With r2SCAN+U, we obtain for LaMn3Fe4O12 (Im-3, #204) a theoretical bandgap energy of 2.14 eV.
With r²SCAN, we obtain for GaAs (Pnnm) an incompressibility of 69 GPa. In experiments on GaAs (F-43m), the bulk modulus is 74.8 GPa.
With r²SCAN, we obtain for Mn9Ag2Al5 (P4mm, #99) a volume per atom of 14.2 Å^3/atom.
With r²SCAN, we obtain for CoSn (P6/mmm) a ΔH_f of 0.05 eV atom⁻¹. In the lab, CoSn (P6/mmm) shows a formation enthalpy of -7 kcal/mol, or -0.152 eV/atom (298 K).